Computed values

[GLLB-SC] C [Fd-3m], +0.8% uniaxial strain along [001]: calculated Eg = 5.21 eV; vs expt.: unstrained C (diamond, Fd-3m): band gap = 5.5 eV
[PBEsol] cubic AlAs [F-43m], keeping the AlP lattice: calculated Eg = 1.12 eV; vs expt.: unstrained AlAs (F-43m): band gap = 2.16 eV (298 K)
[PBE] orthorhombic Li6BiSb [Pmmn], (2+2) SL: calculated Eg = 0.46 eV
[PBEsol+SOC] orthorhombic GaAl2P3 [Imm2]: calculated Eg = 1.44 eV
[WC] tetragonal Ti2Pt2GeSi [P-4m2]: calculated Eg = 0.87 eV
[HSE06@PBE] rhombohedral NaN3: calculated Eg = 5.29 eV
[r²SCAN] rhombohedral TlBiSe2 [R-3m], keeping the TlBiS2 lattice (remark: doubtful: so small a gap may close between the k-points): calculated Eg = 0.04 eV
[HSE06@PBE] vacancy-ordered double perovskite Cs2SnCl6: calculated Eg = 4.03 eV; vs expt.: optical gap = 4.53 eV (powder, diffuse reflectance)
[GFN1-xTB (tight binding)] zinc-blende BP [F-43m]: calculated Eg = 2.08 eV; vs expt.: band gap = 2.0 eV (zinc blende)
[GW (G0W0 from PBE)] rhombohedral InAlO3 [R3m]: calculated Eg = 4.02 eV
[HSE06@PBE] rock-salt CsCl [Fm-3m]: calculated Eg = 6.27 eV; vs expt.: CsCl (Pm-3m): band gap = 8.3 eV
[HSE06] rock-salt CaS [Fm-3m]: calculated Eg = 3.50 eV; vs expt.: band gap = 4.4 eV (indirect)
[WC] tetragonal Al2PSb [P-4m2]: calculated Eg = 0.55 eV
[HSE06@PBE] stishovite (SiO2) [P42/mnm], +2% uniaxial strain along [110], other dimensions held: calculated Eg = 7.24 eV; vs expt.: unstrained SiO2 (P42/mnm): optical gap = 8.75 eV (single crystal, 290 K, optical absorption threshold)
[PBE0@PBE] hexagonal BN [P6_3/mmc]: calculated Eg = 3.31 eV; vs expt.: BN (h-BN, P63/mmc): band gap = 5.9 eV (approximate)
[GW (G0W0 from LDA)] Au2S [Pn-3m], at 4 GPa: calculated Eg = 2.51 eV
[r²SCAN] Na2Te [Fm-3m], -1% uniaxial strain along [001]: calculated Eg = 2.70 eV
[GW (G0W0 from PBE)] cubic BAs [F-43m], P = 9 GPa: calculated Eg = 1.72 eV; vs expt.: BAs (zincblende, F-43m) at ambient pressure: band gap = 1.82 eV
[PBE] In2GaN3 [I4/mmm]: calculated Eg = 0.17 eV
[WC] KZnP [P-6m2]: calculated Eg = 0.83 eV
[HSE06] 2H-AlN, (0001) biaxial strain, ε = +2.4%: calculated Eg = 4.97 eV; vs expt.: unstrained AlN (P63mc): band gap = 6.19 eV (7 K)
[PBE] Nb [Im-3m], at 12 GPa: calculated Eg = 0.00 eV; vs expt.: Nb (Im-3m) at ambient pressure: band gap = 0 eV (a metal, no gap)
[optB88-vdW] ε-FeSi [P213], at 4.5 GPa: calculated Eg = 0.20 eV; vs expt.: FeSi (B20, P213) at ambient pressure: band gap = 0.05 eV (at low temperature, approximate)
[HSEsol] Ga2S3 [R-3c]: calculated Eg = 1.59 eV; vs expt.: Ga2S3 (Cc): band gap = 3.2 eV